According to WC, InMnNb2 [P4/mmm, #123] (under biaxial strain of -1% in the (001) plane) has a calculated bandgap of 0.00 eV. According to mBJ, potassium hexaiodotellurate(IV) [R-3, #148] has a calculated bandgap of 2.06 eV. Measurements on K2TeI6 (P21/c) find an optical gap of 1.38 eV (optical). At the HSE level, Si5GeP8 [Cc, #9] shows a calculated bandgap of 1.19 eV. At the BEEF-vdW level, PtPd5Co6Fe4 [P-1, #2] shows a calculated bandgap of 0.00 eV. At the HISS level, V2Se5 [Pmmn, #59] shows a calculated bandgap of 1.28 eV. According to M08-HX, hafnium germanate [I-4m2, #119] has a calculated bandgap of 8.47 eV. According to LC-ωPBE, B8 magnesium telluride (-1% uniaxial strain parallel to [11-20]) has a calculated bandgap of 5.84 eV. When unstrained MgTe (phase not stated) is measured, the band gap is 3.6 eV. At the HSE level, Mo2U [Cmcm, #63] shows a calculated bandgap of 0.00 eV.